Simulation summary

- InPd₂ in #62, V_Pd (q = 0) center: r2SCAN change of the net moment by a vacancy 0.00 μB
- AlSmSrO₄ in #63, (010) slab: r2SCAN (remark: 4f levels left out) ionization energy 4.29 eV
- Ca2Mg2As3 in C2/m: r2SCAN density 3.54 g/cm³, energy above competing phases 45 meV/atom, cohesive energy 3.45 eV/atom
- GaFe₂YC in #63, (110) slab: r2SCAN work function 2.86 eV
- Hf₇RuP₁₆O₅₆ in #1: r2SCAN (remark: the magnetic order is undecided) net magnetic moment 0.03 μB/atom
- Ti₄ZrN in #15: PBEsol calculated band gap 0.00 eV
- MgB9N in R-3m, Ge on N's site: the study of a defect (r2SCAN, along one configuration coordinate) width of the defect's emission band at half its height, at 300 K 0.45 eV, defect's Huang-Rhys factor 11.0
- Cs2SCl6 in Fm-3m: r2SCAN+rVV10 volume 28.8 Å³/atom
- Cu₂SiTe₂Se in #44, (101) slab: r2SCAN+rVV10 surface energy 0.46 J/m2
- rock salt lead monosulfide: HSE06+D3 volume 25.3 Å³/atom; vs experiment: volume 26.06 Å³/atom (250 K, diffraction)
- ZnCd₄Ag₇Si₄S₁₆ in #1: r2SCANh density 4.42 g/cm³, energy above competing phases 64 meV/atom
- Ag2SeO4 in Fddd: HSEsol calculated least direct gap 2.37 eV, calculated band gap with spin-orbit coupling 2.14 eV, density 5.88 g/cm³, energy above competing phases -65 meV/atom
- Lu3HfN4 in Cmmm: r2SCAN net magnetic moment 0.00 μB/atom
- NiV₂₃Sc₄Ge₂₄ in #5: r2SCAN shear modulus 102 GPa, Young's modulus 245 GPa
- Ga₂V₃N in #213: r2SCAN volume 11.8 Å³/atom
- SnCdSbP in #9, Pd_Sn center: the study of a defect (r2SCAN+rVV10, against HSE06's band edges) defect's formation energy in mid-gap, under the growth that favours it 2.18 eV